Calculated properties

Within DFT (r2SCAN), monoclinic ordered In₀.₆Al₀.₄P [#12] is found to have a volume of 19 Å³/atom.

Within DFT (r2SCAN), tetragonal PtBaN [#131] is found to have a volume of 21 Å³/atom.

As measured, C12H6N2O2S (P21/c) at ambient pressure has a volume of 10.99 Å³/atom (120 K, diffraction). Within HSE06+D3, monoclinic C₁₂H₆N₂O₂S [#14] (6 GPa) is found to have a volume of 9 Å³/atom.

monoclinic C₇H₅BrO₂ [#4] was studied in rVV10, where its volume equals 11 Å³/atom.

In experiments on Ag (Fm-3m) at ambient pressure, the volume is 17.06 Å³/atom (diffraction). bcc elemental silver (7.5 GPa) was studied in r2SCAN-L, where its volume equals 17 Å³/atom.

Within r2SCAN+rVV10, rhombohedral SiSb₂Te₄ [#160] (R3m ordered phase, 10% dissimilar pairs) is found to have a volume of 30 Å³/atom.

Within PET-MAD-S 1.6 (machine-learned potential), hexagonal GaCdNb₄C₂ [#187] is found to have a volume of 15 Å³/atom.

Within PET-OMAD-S (machine-learned potential), trigonal SnTlSbBr₆ [#149] is found to have a volume of 37 Å³/atom.